Simulation summary

Crystal & Symmetry & System & Theory & Remark & Result & lab value \\
\hline
AlGaHf6N & P3m1, #156 & constrained to the Hf6InGaN lattice & GGA-PBEsol & - & calculated bandgap 0.00 eV & - \\
HfTa2VO8 & C222 & - & GGA-PBEsol & - & N(E) within ~0.4 eV of E_F 0.364 states/eV per atom; spin polarisation in the vicinity of the Fermi level 82.85 %; largest local magnetic moment (spin contribution) 2.181 Bohr magnetons & - \\
scheelite lutetium vanadate & - & - & GGA-PBEsol & - & hole effective mass (harmonic mean over directions) 1.999 m_e & - \\
AsAuSe & P21/m, #11 & - & r²SCAN & - & N(E) within ~0.2 eV of E_F 0.431 states/eV per atom & - \\
N2V3Zn & P63/mmc, #194 & - & PET-MAD-S 1.6 (machine-learned potential) & without LO-TO splitting & highest phonon wavenumber at q = 0 (without LO–TO splitting) 565 cm^-1 & - \\
La6Pb2Sn & Amm2, #38 & - & r²SCAN & - & N(E) within ~0.2 eV of E_F 0.903 states/eV per atom & - \\
B4CoCr4Ni & Pmmm, #47 & (100)-plane biaxial strain: +1% & r²SCAN & - & calculated bandgap 0.00 eV & - \\
simple cubic elemental silicon & - & - & GGA-PBEsol & - & volume 16.0 Å³/atom & Si (Fd-3m): volume 20.02 Å³/atom (298 K, diffraction) \\
Ba2IrPtS6 & Fm-3m, #225 & - & GGA-PBEsol & - & formation energy per atom -0.76 eV/atom & - \\
Pb3ZnSTe3 & R3m & on the lattice of Hg3ZnSTe3 & GGA-PBEsol & - & calculated bandgap 0.00 eV & - \\
MoSe10Ta4 & Cm, #8 & - & vdW-DF-cx & doubtful: it includes the strain energy of another functional's geometry & formation energy per atom -0.80 eV/atom & - \\
Au2InO4 & I41/a, #88 & constrained to the Cu2InO4 lattice & TASK & doubtful: the average over energy may be far from the value at the Fermi level itself, and can even change the other way & N(E) within ~0.4 eV of E_F 0.417 states/eV per atom & - \\
Ag2CdSiSeTe3 & Aem2 & Cm order with 42% unlike pairs & r²SCAN & - & volume 30.0 Å³/atom & - \\
Ni3Rh4 & Cm, #8 & - & SevenNet-0 (machine-learned potential) & - & formation energy per atom 0.05 eV/atom & - \\
pyrochlore gadolinium stannate & - & shear strain of +1.8% between the [110] and [001] directions & HSE & - & calculated bandgap 4.44 eV & unstrained Gd2Sn2O7 (Fd-3m): band gap 4.9 eV (experimental value quoted from Pei et al.) \\
MgMoS4 & P2/c, #13 & - & r²SCAN & - & volume 20.4 Å³/atom & - \\